Simulation summary

AgAlSiS4 (space group I-4) / r2SCAN meta-GGA (remark: signs depend on the cell's orientation) / piezoelectric modulus e14 -0.16 C/m² / piezoelectric modulus e15 -0.14 C/m² / piezoelectric modulus e31 0.02 C/m² / piezoelectric modulus e36 -0.20 C/m²
orthorhombic AlAuY (space group #62) / r2SCAN meta-GGA (remark: without LO-TO splitting) / highest optical phonon frequency at Γ 303 cm-1
rhombohedral YOCl / r²SCAN+rVV10 / mean atomic volume 19 A^3/atom [measured: YOCl (P4/nmm): volume 16.75 Å³/atom (diffraction)]
trigonal Pd3P2S8 (space group #164) / r²SCAN+rVV10 and r²SCAN / frequency of the most intense IR-active phonon 711 cm-1 / intensity of the strongest infrared line 2146 km/mol / total IR intensity 2944 km/mol / highest infrared-active longitudinal optical mode frequency 749 cm-1
triclinic Zr3Gd4O12 (space group #1), for T = 300 K / r2SCAN meta-GGA / phonon thermal conductivity (κ_ph) 2.4 W m⁻¹ K⁻¹ / isotope-pure lattice thermal conductivity (LTC) 2.4 W m⁻¹ K⁻¹ / lattice thermal conductivity κ_L for 100 nm grains 1.8 W m⁻¹ K⁻¹ / thermal diffusivity α (lattice only) 0.98 mm²/s / constant-volume heat capacity 2.46 MJ/(m³ K) / specific-heat-weighted anharmonic phonon linewidth in percent of frequency 3.6
SnP2O7 (space group P-1), at 300 K / r2SCAN meta-GGA / phonon thermal conductivity in the a direction inside one 100 nm grain 3.2 W m⁻¹ K⁻¹ / b-axis κ_ph within one 100 nm crystallite 3.0 W m⁻¹ K⁻¹ / κ_L along c in a single 100 nm grain 2.6 W m⁻¹ K⁻¹
tetragonal SnCa4Te5 (space group #139), for T = 300 K / r²SCAN+rVV10 / phonon thermal conductivity in the a direction inside one 100 nm grain 3.5 W m⁻¹ K⁻¹ / b-axis κ_ph within one 100 nm crystallite 3.5 W m⁻¹ K⁻¹ / κ_L along c in a single 100 nm grain 1.5 W m⁻¹ K⁻¹
monoclinic InSe (space group #12) / r2SCAN meta-GGA / hole Fröhlich mass 0.36 m_e / m_e* (Fröhlich model) 0.29 m_e